Simulation summary

Task: estimate the r²SCAN+rVV10 result for W3Al [Immm].
Answer: mean atomic volume 15.5 Å³ per atom

Task: estimate the PET-OMat-S+D3(BJ) (machine-learned potential) result for In4Se3S [P3m1].
Answer: mean atomic volume 28.6 Å³ per atom

Task: estimate the PET-OMat-S (machine-learned potential) result for AuCuSb (gold copper antimonide) [P4/nmm].
Answer: arithmetic mean of the Voigt and Reuss shear moduli 19.58 GPa, modulus of elasticity (Hill average) 54.78 GPa, elastic tensor component C11 111.1 GPa, elastic tensor component C12 61.07 GPa, elastic tensor component C13 89.88 GPa and elastic tensor component C33 150.7 GPa

Task: estimate the PBE result for AgZn2Sn [F-43m].
Answer: calculated Eg 0.00 eV

Q: What does PBE give for Ti2YScO6 (titanium yttrium scandium oxide) [P3m1] (3 GPa)?
A: The magnetization M is 0.20 μB per atom.

Q: What does PBE give for TiHfCN [Cm]?
A: The density of electronic states g(E) within roughly 0.2 eV on either side of the Fermi level is 0.318 states/eV per atom.

Task: estimate the PBE result for Ti2Nb4C3 [P-3m1].
Answer: mass density 6.700 g/cm^3, ⟨dNN⟩ 2.167 Å, unit-cell edge length a 3.111 Å, cell parameter along the c axis 14.89 Å and average of the 3 shortest interatomic distances from the Ti site 2.141 Å

Task: estimate the PET-OMat-S (machine-learned potential) result for AgGaSeTe [I212121].
Answer: mean atomic volume 28.7 Å³ per atom

Q: What does PBE give for the Pd-Au-Ag-In compound PdAuAgIn [R-3m]?
A: The density of electronic states g(E) within roughly 0.2 eV on either side of the Fermi level is 0.315 states/eV per atom.

Task: estimate the rVV10 result for VMoBr6 (vanadium molybdenum bromide) [P-31m].
Answer: magnetization M 0.51 μB per atom

Task: estimate the PBEsol result for a sheet of Sn2PtS4Se2 (+0.8% biaxial strain in its plane).
Answer: calculated Eg 1.37 eV

Q: What does LDA give for VCoSi [P-62m] (on the lattice of TiCoSi)?
A: The density of electronic states g(E) within roughly 0.2 eV on either side of the Fermi level is 1.242 states/eV per atom, the spin polarization ratio near the Fermi energy is 14.70 % and the highest spin magnetic moment among all atomic sites is 0.312 μ_B.

Experiment gives unstrained Ag2PbO2 (C2/c) a volume of 17.30 Å³/atom (diffraction).
Task: estimate the PBE result for Ag2PbO2 (silver lead oxide) [C2/c] (-3% strain applied along the [100] axis).
Answer: mean atomic volume 18.5 Å³ per atom

When GaN (P63mc) at ambient pressure is measured, the volume is 11.52 Å³/atom (diffraction).
Task: estimate the PET-MAD-S 1.6 (machine-learned potential) result for GaN (gallium nitride) (16 GPa).
Answer: mean atomic volume 10.6 Å³ per atom

In experiments on HgCl (I4/mmm), the C13 is 15.64 GPa (Brillouin scattering), the C33 is 80.4 GPa (calomel, single crystal, 293 K), the C44 is 8.46 GPa (calomel, single crystal, 293 K) and the Poisson's ratio is 0.352 (tetragonal, single crystal, 298 K, isotropic Hill average from single-crystal elastic constants, ultrasonic pulse).
Task: estimate the rev-vdW-DF2 result for calomel (HgCl).
Answer: elastic tensor component C13 16.26 GPa, elastic tensor component C33 76.33 GPa, elastic tensor component C44 8.28 GPa and Poisson's ratio (Voigt–Reuss–Hill average) 0.343

Q: What does r2SCAN give for Be3HgS2Te2 [R3m]?
A: The hole conductivity effective mass (directional harmonic mean) is 0.345 m_e.

In experiments on CuTaO3 (R-3c), the band gap is 2.23 eV (powder, diffuse reflectance).
Task: estimate the PBE result for CuTaO3 (copper tantalum oxide) [R-3c].
Answer: calculated Eg 0.75 eV

Task: estimate the Stillinger-Weber (force field) result for Zn4Se3Te [Cm] (+3% strain applied along the [010] axis).
Answer: elastic strain energy 6.500 meV per atom and uniaxial stress (tension positive) 2.766 GPa

Task: estimate the PBEsol result for SnGe [C2/m] (+3% biaxial strain in the (010) plane).
Answer: lowest optical-branch frequency at the BZ center (negative for an imaginary mode) 50.13 cm-1

Q: What does PBEsol give for TiNiGeSi [Pm] ((001) biaxial strain, ε = +0.8%)?
A: The longest Ti–X distance (X = first-shell neighbor) is 3.292 Å and the perpendicular strain ε⊥ along the (001) normal is -0.763 %.

Q: What does PBE give for Nd3NiGe2 (neodymium nickel germanide) [Pnma]?
A: The unit-cell edge length a is 11.80 Å, the lattice parameter b is 4.285 Å and the cell parameter along the c axis is 11.72 Å.

Q: What does PBE give for the Ag-Cu-Sn compound Ag3Cu3Sn2 [Pm] (+1% strain applied along the [100] axis)?
A: The longest Ag–X distance (X = first-shell neighbor) is 3.295 Å and the mean transverse strain ε_trans is -0.418 %.

Experiment gives RuB2 (Pmmn) a melting point of 1600 °C (incongruent).
Task: estimate the r2SCAN result for orthorhombic RuB2.
Answer: density of electronic states g(E) within roughly 0.2 eV on either side of the Fermi level 0.190 states/eV per atom and Tm 1875 K

Task: estimate the r2SCAN result for SnSSe [C2] (C2 configuration).
Answer: mean atomic volume 30.8 Å³ per atom